{"formula": "AsI₃", "sg": "R3̄", "xc": "r2SCAN+D3(BJ)", "lowest zone-centre optic mode frequency (negative when imaginary) [1/cm]": 40.05}
{"formula": "HfGeO4", "sg": "Pnc2", "xc": "DFT-PBE", "calculated minimum direct band gap [eV]": 3.034}
{"formula": "AuInSSe", "sg": "R3m", "case": "at 4 GPa", "xc": "DFT-PBE", "(V − V0)/V0 [%]": -4.715}
{"formula": "AuCu5Sn6", "sg": "P-3m1", "case": "-3% biaxial strain in the (10-10) plane", "xc": "PET-OMat-S (machine-learned potential)", "E_strained − E_unstrained [meV per atom]": 10.36, "direction-averaged in-plane stress σip (positive for tension) [GPa]": -2.445}
{"formula": "BiTaC2", "sg": "R3m", "xc": "DFT-PBEsol", "CBM effective mass [mₑ]": 0.58}
{"formula": "ordered Hf₀.₅Zr₀.₅N", "sg": "P4/mmm", "xc": "DFT-PBEsol", "elastic Debye temperature θD [K]": 580.5}
{"formula": "Li₂CuBi", "sg": "Fm3̄m", "case": "at 12 GPa", "xc": "PET-MAD-S 1.6 (machine-learned potential)", "V/N [Å3/atom]": 14}
{"formula": "Hf₂P₃I₃", "sg": "Pm", "case": "-2% biaxial strain in the (001) plane", "xc": "rev-vdW-DF2", "V/N [Å3/atom]": 29}
{"formula": "MgSiO₃", "sg": "C2/m", "case": "-3% biaxial strain in the (100) plane", "xc": "rigid-ion Morse (force field)", "lowest zone-centre optic mode frequency (negative when imaginary) [1/cm]": 126.3}
{"formula": "Mg2SiGeO6", "sg": "R3", "case": "+1.5% biaxial strain in the (0001) plane, other dimensions held", "xc": "DFT (LDA)", "E_strained − E_unstrained [meV per atom]": 6.591, "direction-averaged in-plane stress σip (positive for tension) [GPa]": 8.081}
{"formula": "ordered BaZr₀.₅Ti₀.₅O₃", "sg": "P4/mmm", "case": "-3% biaxial strain in the (110) plane", "xc": "PBE0", "calculated band gap [eV]": 4.3, "experiment": "unstrained BaZr0.5Ti0.5O3 (alloy, Pm-3m): band gap 3.3 eV (diffuse reflectance)"}
{"formula": "ordered In₀.₅Ga₀.₅N", "sg": "P3m1", "case": "-2% biaxial strain in the (0001) plane", "xc": "DFT-PBEsol", "remark": "without LO-TO splitting", "highest optical phonon frequency at Γ [1/cm]": 667}
{"formula": "NaMnO2", "sg": "P-1", "case": "-0.5% uniaxial strain along [001]", "xc": "HSE03", "calculated band gap [eV]": 3.7}
{"formula": "Au₃Sn", "sg": "Pm3̄m", "xc": "DFT (LDA)", "remark": "without LO-TO splitting", "highest optical phonon frequency at Γ [1/cm]": 153}
{"formula": "SnGe3Si2Sb8", "sg": "Pm", "xc": "MACE-MPA-0 (machine-learned potential)", "remark": "without LO-TO splitting", "highest optical phonon frequency at Γ [1/cm]": 308}
{"formula": "B1 PbSe", "xc": "DFT (r2SCAN)", "V/N [Å3/atom]": 29, "experiment": "volume 28.71 Å³/atom (diffraction)"}
{"formula": "vacancy-ordered double perovskite Rb₂SnCl₆", "sg": "Fm3̄m", "xc": "DFT-PBEsol", "V/N [Å3/atom]": 29, "experiment": "volume 28.94 Å³/atom (diffraction)"}
{"formula": "InB₅N₆", "sg": "P6̄m2", "xc": "MACE-MPA-0 (machine-learned potential)", "remark": "doubtful: it includes the strain energy of another functional's geometry", "ΔEf [eV atom⁻¹]": 0.5}
{"formula": "LiTaO3", "sg": "R-3c", "xc": "PBE0@PBE", "calculated band gap [eV]": 5.8, "experiment": "LiTaO3 (R3c): band gap 4.7 eV"}
{"formula": "AgCuMn₂P₂", "sg": "Pmm2", "xc": "DFT (LDA)", "total magnetic moment per atom [μB/atom]": 0.0}
{"formula": "Th₂Cu", "sg": "I4/mcm", "xc": "MACE-MPA-0 (machine-learned potential)", "elastic stiffness constant C44 [GPa]": 27.59, "Poisson's ratio from the Hill-averaged bulk and shear moduli": 0.352, "polycrystalline P-wave velocity [km s⁻¹]": 2.911, "S-wave velocity of the polycrystalline material [km s⁻¹]": 1.392, "elastic Debye temperature θD [K]": 157.2}
{"formula": "SnSi₂", "sg": "I4̄m2", "xc": "DFT-PBEsol", "calculated band gap [eV]": 0.2}
{"formula": "Ru₂Ni", "sg": "P4/nmm", "case": "+2% biaxial strain in the (100) plane", "xc": "DFT (r2SCAN)", "lattice parameter c [Å]": 11.01, "ρ_calc [g/cc]": 11.11, "nearest-neighbor distance averaged over all atoms [Å]": 2.577, "minimum first-shell coordination distance d_min of Ni [Å]": 2.514, "first-shell Ni bond distance (max.) [Å]": 2.703, "perpendicular strain ε⊥ along the (100) normal [%]": -1.141}
{"formula": "GeBi₂S₂Te₂", "case": "free-standing 2D crystal, +1.5% biaxial strain in its plane", "xc": "PBE+SOC", "remark": "doubtful", "work function [eV]": 5.4}
{"formula": "ZnReN₂", "sg": "P6₃/mmc", "xc": "DFT (r2SCAN)", "remark": "doubtful", "ρ_calc [g/cc]": 11.00, "lattice parameter c [Å]": 12.30, "Zn-site bond length averaged over the 6 nearest neighbours [Å]": 2.409}
{"formula": "ordered Sc₀.₅In₀.₅N", "sg": "Imma", "xc": "DFT-PBEsol", "V/N [Å3/atom]": 12}
{"formula": "Ba2SnTiO6", "sg": "Fm-3m", "case": "-2% biaxial strain in the (001) plane", "xc": "PET-OMat-S+D3(BJ) (machine-learned potential)", "E_strained − E_unstrained [meV per atom]": 10.89, "direction-averaged in-plane stress σip (positive for tension) [GPa]": -6.708}
{"formula": "ScGa₂AlSe₆", "sg": "Cm", "case": "at 3 GPa", "xc": "DFT-PBE", "reciprocal of the direction-averaged inverse hole effective mass [mₑ]": 0.442}
{"formula": "LiBiHfSnO6", "sg": "F-43m", "case": "at 9 GPa", "xc": "DFT-PBEsol", "calculated minimum direct band gap [eV]": 1.314}
{"formula": "WPt", "sg": "Pmma", "case": "-1% biaxial strain in the (100) plane", "xc": "CHGNet 0.3.0 (machine-learned potential)", "V/N [Å3/atom]": 15}
{"formula": "PbBiFeTiO6", "sg": "Imm2", "case": "-1.5% biaxial strain in the (100) plane, other dimensions held", "xc": "LAK", "total magnetic moment per atom [μB/atom]": 0.5}
{"formula": "Ru₃CoNi₄", "sg": "P2/m", "case": "+1.12% shear strain between [001] and [010]", "xc": "DFT-PBEsol", "DOS within ~0.2 eV of EF [states/eV per atom]": 1.460, "spin polarization near the Fermi level [%]": -22.80, "maximum atom-resolved spin moment [μ_B]": 1.698, "E_strained − E_unstrained [meV per atom]": 0.500, "shear stress [GPa]": 1.230}